Calculated properties

Ga$_{5}$P$_{2}$As$_{3}$ (Imm2) by PBE0 → computed E$_{g}$ (direct) 2.469 eV [observed: GaAs0.6P0.4 (alloy, F-43m): band gap = 1.91 eV (300 K)]
VFe (Pm-3m) by PBEsol → ρ 7.750 g/cm^3, mean nearest-neighbor separation 2.459 Å, unit-cell parameter a 2.839 Å, average Fe-site bond length (8 nearest neighbors) 2.459 Å [observed: a = 2.91 Å (CsCl type)]
cesium lithium tungstate (CsLiWO$_{4}$) (F$\bar{4}$3m) by SevenNet-l3i5 (machine-learned potential) → longitudinal wave speed c$_{L}$ in a polycrystal 3.384 km s⁻¹, polycrystalline shear wave velocity 1.665 km s⁻¹, Debye characteristic temperature from elastic data 196.1 K
half-Heusler TiNiGe (F$\bar{4}$3m) by GW (G0W0 from PBEsol) → computed E$_{g}$ (direct) 2.004 eV